Calculated properties

AlSc2YN4 (Pm)
functional: PET-OMAD-S (machine-learned potential)
remark: without LO-TO splitting
maximum zone-center phonon frequency (no LO-TO splitting): 672 1/cm

MoSTe, atomically thin sheet, in-plane strain: -2%, biaxial
functional: DFT-PBE
remark: without LO-TO splitting
maximum zone-center phonon frequency (no LO-TO splitting): 412 1/cm

C5Si9 (R3m)
functional: PET-OMAD-S (machine-learned potential)
remark: without LO-TO splitting
maximum zone-center phonon frequency (no LO-TO splitting): 899 1/cm

zinc silicon nitride (ZnSiN2) (P3m1), uniaxial strain ε = -0.8% along [1-100]
functional: PET-OMAD-S (machine-learned potential)
remark: without LO-TO splitting
maximum zone-center phonon frequency (no LO-TO splitting): 1004 1/cm

Al2GaB3P6 (P3m1)
functional: DFT-PBEsol
remark: without LO-TO splitting
maximum zone-center phonon frequency (no LO-TO splitting): 729 1/cm

caesium bismuthide (Cs3Bi) (Fm-3m), 2 GPa
functional: r²SCAN+D3(BJ)-ATM
remark: without LO-TO splitting
maximum zone-center phonon frequency (no LO-TO splitting): 80 1/cm

wurtzite ZnO (P63mc)
functional: r²SCAN+D3(BJ)-ATM
remark: without LO-TO splitting
maximum zone-center phonon frequency (no LO-TO splitting): 550 1/cm
expt.: highest zone-centre phonon = 551.7 cm⁻¹ (single crystal, 10 K, inelastic neutron scattering)

cubic perovskite thallium cadmium chloride
functional: PET-OMAD-S (machine-learned potential)
remark: without LO-TO splitting
maximum zone-center phonon frequency (no LO-TO splitting): 264 1/cm

ZrO2 (P42/nmc), at 7.5 GPa
functional: optB88-vdW
remark: without LO-TO splitting
maximum zone-center phonon frequency (no LO-TO splitting): 666 1/cm
expt.: ZrO2 (tetragonal, P42/nmc) at ambient pressure: highest zone-centre phonon = 648 cm⁻¹ (powder, Raman spectroscopy)

TiZrHfN3 (I4mm)
functional: SevenNet-l3i5 (machine-learned potential)
remark: without LO-TO splitting
maximum zone-center phonon frequency (no LO-TO splitting): 586 1/cm

In3PAs2 (P3m1), uniaxial strain ε = +1% along [0001]
functional: GFN1-xTB (tight binding)
remark: without LO-TO splitting
maximum zone-center phonon frequency (no LO-TO splitting): 328 1/cm

Ti2MgSrO6 (P4mm)
functional: DFT-PBEsol
remark: without LO-TO splitting
maximum zone-center phonon frequency (no LO-TO splitting): 798 1/cm

GaInN2 (P-4m2), (001) plane strained biaxially by +1%
functional: DFT (LDA)
remark: without LO-TO splitting
maximum zone-center phonon frequency (no LO-TO splitting): 615 1/cm

alpha-Zr (P63/mmc)
functional: DFT-PBEsol
remark: without LO-TO splitting
maximum zone-center phonon frequency (no LO-TO splitting): 159 1/cm

NbZrSi2 (Immm)
functional: PET-OMat-S (machine-learned potential)
remark: without LO-TO splitting
maximum zone-center phonon frequency (no LO-TO splitting): 371 1/cm

AlF3 (Pm-3m), +1.5% uniaxial strain along [001]
functional: DFT-PBEsol
remark: without LO-TO splitting
maximum zone-center phonon frequency (no LO-TO splitting): 665 1/cm

SnSi3C4 (P-43m), +1% [111] uniaxial strain, lateral dimensions fixed
functional: GFN1-xTB (tight binding)
remark: without LO-TO splitting
maximum zone-center phonon frequency (no LO-TO splitting): 717 1/cm

AlGaSb2 (R3m), +2% (0001) biaxial strain, out-of-plane dimension fixed
functional: DFT-PBEsol
remark: without LO-TO splitting
maximum zone-center phonon frequency (no LO-TO splitting): 306 1/cm

PbC3 (P-4m2)
functional: PET-OMAD-S (machine-learned potential)
remark: without LO-TO splitting
maximum zone-center phonon frequency (no LO-TO splitting): 891 1/cm

rutile titania, -2.4% [001] uniaxial strain, lateral dimensions fixed
functional: DFT (r2SCAN)
remark: without LO-TO splitting
maximum zone-center phonon frequency (no LO-TO splitting): 837 1/cm
expt.: unstrained TiO2 (rutile, P42/mnm): highest zone-centre phonon = 826 cm⁻¹ (single crystal, B2g mode)

Cs2AgScCl6 (Fm-3m)
functional: DFT-PBEsol
remark: without LO-TO splitting
maximum zone-center phonon frequency (no LO-TO splitting): 296 1/cm

Ir4SiGe3 (I4mm)
functional: MACE-MPA-0 (machine-learned potential)
remark: without LO-TO splitting
maximum zone-center phonon frequency (no LO-TO splitting): 293 1/cm

4H-zinc sulphide
functional: r²SCAN+D4
remark: without LO-TO splitting
maximum zone-center phonon frequency (no LO-TO splitting): 345 1/cm
expt.: ZnS (F-43m): highest zone-centre phonon = 277 cm⁻¹ (Raman scattering at room temperature)

orthorhombic lutetium chromite
functional: DFT-PBEsol
remark: not the ground state; without LO-TO splitting
maximum zone-center phonon frequency (no LO-TO splitting): 646 1/cm

zirconium diselenide (ZrSe2), atomically thin sheet, +3% in-plane uniaxial strain perpendicular to the shortest lattice vector
functional: DFT-PBEsol
remark: without LO-TO splitting
maximum zone-center phonon frequency (no LO-TO splitting): 250 1/cm

HfSSe (P3m1)
functional: PET-OMat-S+D3(BJ) (machine-learned potential)
remark: without LO-TO splitting
maximum zone-center phonon frequency (no LO-TO splitting): 305 1/cm

PbSrAsBr (Pmm2)
functional: PBE+D3(BJ)
remark: without LO-TO splitting
maximum zone-center phonon frequency (no LO-TO splitting): 180 1/cm

rock-salt zirconium monosulfide (Fm-3m)
functional: DFT (LDA)
remark: without LO-TO splitting
maximum zone-center phonon frequency (no LO-TO splitting): 270 1/cm

HfSc3N4 (Pm-3m)
functional: DFT-PBE
remark: without LO-TO splitting
maximum zone-center phonon frequency (no LO-TO splitting): 534 1/cm

CaKBr2I (Pmma)
functional: DFT-PBE
remark: without LO-TO splitting
maximum zone-center phonon frequency (no LO-TO splitting): 196 1/cm

rock-salt lithium chloride, uniaxial strain ε = +2% along [111]
functional: DFT (r2SCAN)
remark: doubtful; without LO-TO splitting
maximum zone-center phonon frequency (no LO-TO splitting): 203 1/cm
expt.: LiCl (Fm-3m): highest zone-centre phonon = 201 cm⁻¹ (film, far-infrared transmission)

AlCuAg (P3m1), 6 GPa
functional: DFT (r2SCAN)
remark: without LO-TO splitting
maximum zone-center phonon frequency (no LO-TO splitting): 319 1/cm